{"formula": "MgZnO2", "sg": "I-42d", "case": "+0.5% biaxial strain in the (100) plane", "xc": "rigid-ion Morse (force field)", "volume [Å³ per atom]": 12}
{"formula": "PdAuAg2", "sg": "Pmm2", "case": "-2% biaxial strain in the (001) plane", "xc": "PBEsol", "volume [Å³ per atom]": 16}
{"formula": "orthorhombic ordered Sn₀.₂₅Si₀.₇₅O₂", "sg": "Immm, orthorhombic", "case": "(001)-plane biaxial strain: -2%", "xc": "rigid-ion Morse (force field)", "volume [Å³ per atom]": 9}
{"formula": "calcite-type ScBO3", "sg": "R-3c", "xc": "PBE", "volume [Å³ per atom]": 10, "measured": "volume 9.93 Å³/atom (diffraction)"}